DFT results

[HSE06] Sr3Fe2O5 (Immm): total magnetic moment per atom = 0.00 μ_B/atom
[r2SCAN] SrCu6As4 (P-6m2), (21-31) surface (remark: perhaps lowered by a distortion): surface energy = 0.54 J/m²
[r2SCAN] MnCu7 (Fm-3m): bulk modulus B = 149 GPa
[r2SCAN] Tl3PaF8 (Pm-3m): shear modulus G = 16 GPa, Young's modulus (Y) = 43 GPa
[r2SCAN] Ni4GeB (P-1), spin-unpolarized: formation energy per atom = -0.24 eV/atom
[HSE06] Ga2GeO5 (P-1): theoretical E_gap = 4.67 eV
[HSE06] ilmenite-type MgSnO3 (R-3): theoretical E_gap = 4.51 eV [measured: MgSnO3 (phase not stated): optical gap = 3.38 eV (film, direct allowed, spray-deposited from 1:1 Mg:Sn solution, annealed at 500 C, Tauc plot)]
[HSEsol] Sr2Cu2CoO2S2 (I4/mmm): theoretical E_gap = 2.67 eV
[r2SCAN] Li3BN2 (I41/amd): atomic volume = 9.2 Å3/atom [measured: Li3BN2 (P42/mnm): volume = 9.45 Å³/atom (diffraction)]
[r²SCAN+DMFT at 600 K with a fixed double counting] Fe4Ni3 (P-1): DMFT magnetic-ion character of the band-edge states (lesser of the two edge values, 0 if there is no gap or a broad band defines it) = 0.00 %, average long-lived magnetic moment of the Fe atoms from DMFT = 1.82 μB
[r2SCAN] Ru4ZnSi3 (P4/mmm): formation energy per atom = -0.54 eV/atom
[PBEsol+DMFT at 600 K with a fixed double counting] YMgNi4 (F-43m): DMFT magnetic-ion character of the band-edge states (lesser of the two edge values, 0 if there is no gap or a broad band defines it) = 0.00 %
[r2SCAN] MgAl2O4 (magnesium aluminate) (Cmcm): total magnetic moment per atom = 0.00 μ_B/atom
[diffusion Monte Carlo on cohesion (with LDA's fixed nodes)] Sb4S5Cl2 (Pnma): DMC atomization energy per atom = 3.025 eV/atom
[r²SCAN+rVV10] ZnPtTeO6 (P-31c): shear modulus G = 68 GPa, Young's modulus (Y) = 178 GPa
[r2SCAN] VNiAl (P4mm): volumetric mass density = 5.97 g/cm^3, ΔE vs. competing phases = 96 meV/atom, atomization energy per atom = 4.68 eV/atom, density of states at the Fermi energy = 0.46 per eV per atom